Simulation summary

When a (001) slab of ordered Ge0.5Si0.5O2 (space group P-42_1m) (5.6 Å film) is calculated with HSE06@PBE, the E_vac − E_VBM is 9.40 eV.
We ran HISS on a sheet of Sb3AsS6 (remark: doubtful) and found that its E_vac − E_VBM is 6.00 eV.
We ran TASK on a (11-20) slab of ordered MgSe0.5Te0.5 (space group R3m) (6.6 Å film) and found that its E_vac − E_VBM is 5.96 eV.
We ran GGA-PBEsol on a (100) slab of ordered Ba0.5Ca0.5Te2 (space group P4/nbm) (3.4 Å film) and found that its E_vac − E_VBM is 4.55 eV.
When a (110) slab of B2CS (space group I-42d) (7.3 Å film) is calculated with HSEsol, the E_vac − E_VBM is 5.52 eV.
We ran HSE on a (010) slab of Li5NBr2 (space group Immm) (9.0 Å film) and found that its E_vac − E_VBM is 3.44 eV.
We ran GGA-PBEsol on the (110) surface of Fr3IrF6 (space group Fm-3m) (6.8 Å film) (remark: doubtful: the cells may differ in a second way, such as a distortion that only some of them made, so their differences needn't come from the stated change) and found that its E_vac − E_VBM is 3.12 eV.
When a sheet of Sr2CaI6 is calculated with LDA, the E_vac − E_VBM is 6.89 eV.
When a (11-20) slab of ordered Cd0.75Hg0.25S0.5Te0.5 (space group P3m1) (6.5 Å film) is calculated with r2SCAN+D3(BJ), the E_vac − E_VBM is 5.74 eV.
We ran r2SCAN+D3(BJ) on a two-dimensional (2D) nanosheet of ordered W0.5Mo0.5S0.5Se1.5 (space group P2/m) (1 layer) (remark: doubtful) and found that its E_vac − E_VBM is 5.40 eV.
When a (10-10) slab of K2MnGeF6 (space group R-3) (7.0 Å film) is calculated with HSE12, the E_vac − E_VBM is 6.23 eV.
We ran GAM on the (110) surface of CsK4H5 (space group C2/m) (11.5 Å film) and found that its E_vac − E_VBM is 3.32 eV.
We ran HSE12s+SOC on a two-dimensional (2D) nanosheet of FeC6Sn2N6 (space group P-3) (2 layers) and found that its E_vac − E_VBM is 6.49 eV.
When a (010) slab of ordered Cs0.4Li0.6Br (space group C2/m) (8.7 Å film) is calculated with SOGGA, the E_vac − E_VBM is 5.97 eV.
We ran HSE on Co substituting for Ga (Co_Ga) (6-fold site) in a sheet of Ga2S3 (1 in 16) (remark: doubtful) and found that its E_vac − E_VBM is 7.27 eV.
When the (11-20) surface of 2H-BaNiO3 (space group P63/mmc) (8.4 Å film) is calculated with GGA-PBEsol, the E_vac − E_VBM is 4.87 eV.
When a (11-20) slab of YScCSe (space group R3m) (3.6 Å film) is calculated with EV93, the E_vac − E_VBM is 3.44 eV.
When a (100) slab of Ba4Bi2O (space group I4mm) (5.2 Å film) is calculated with PBEsol+D3(BJ), the E_vac − E_VBM is 1.57 eV.
When the (110) surface of GeSiC (space group I41md) (14.2 Å film) is calculated with LDA, the E_vac − E_VBM is 5.20 eV.
We ran LDA on a (110) slab of chalcopyrite AgInSe2 (space group I-42d) (8.6 Å film) and found that its E_vac − E_VBM is 5.77 eV.
When SrSnO3 (Pnma) is measured, the ionisation energy is 7.923 eV (film, 11 nm, in situ UPS). We ran r²SCAN on the (11-20) surface of SrSnO3 (space group R-3c) (8.6 Å film) and found that its E_vac − E_VBM is 6.38 eV.
We ran LDA on a sheet of Ge6SnSe8 (space group R-3) (1 layer) and found that its E_vac − E_VBM is 5.56 eV.
When a two-dimensional (2D) nanosheet of MoReS4 (space group Cm) (2 layers) is calculated with HSE03 (remark: doubtful), the E_vac − E_VBM is 5.06 eV.
When a (10-11) slab of SrAl2Ge2O8 (space group P-3) (11.9 Å film) is calculated with sX-LDA, the E_vac − E_VBM is 7.19 eV.
When a (111) slab of CaF2-type UN2 (18.1 Å film) is calculated with HSE, the E_vac − E_VBM is 5.97 eV.
We ran r2SCAN+D4 on a (100) slab of gamma-TeO2 (8.6 Å film) and found that its E_vac − E_VBM is 6.85 eV.
We ran GGA-PBEsol on a (10-10) slab of Pb2CdSe3 (space group P-3m1) (3.6 Å film) and found that its E_vac − E_VBM is 4.47 eV.
We ran GGA-PBEsol on a film with its surfaces parallel to the (11-20) planes of KZnP (about 8 Å thick, with Rb for the outermost K) and found that its E_vac − E_VBM is 3.45 eV.
We ran HSE on a (100) film of Rb2AuCuTe2 (about 8 Å thick (on the ordered crystal's own axes), with Tl for the outermost Rb) and found that its E_vac − E_VBM is 5.16 eV.
When a (110) slab of CaBi2O4 (space group Fdd2) (8.2 Å film) is calculated with BEEF-vdW, the E_vac − E_VBM is 4.22 eV.
We ran r²SCAN on a (100) slab of Na4GaI5 (space group C2/m) (13.1 Å film) and found that its E_vac − E_VBM is 5.14 eV.
We ran vdW-DF-cx on the (11-20) surface of Lu2O2Se (space group P63/mmc) (3.7 Å film) and found that its E_vac − E_VBM is 5.66 eV.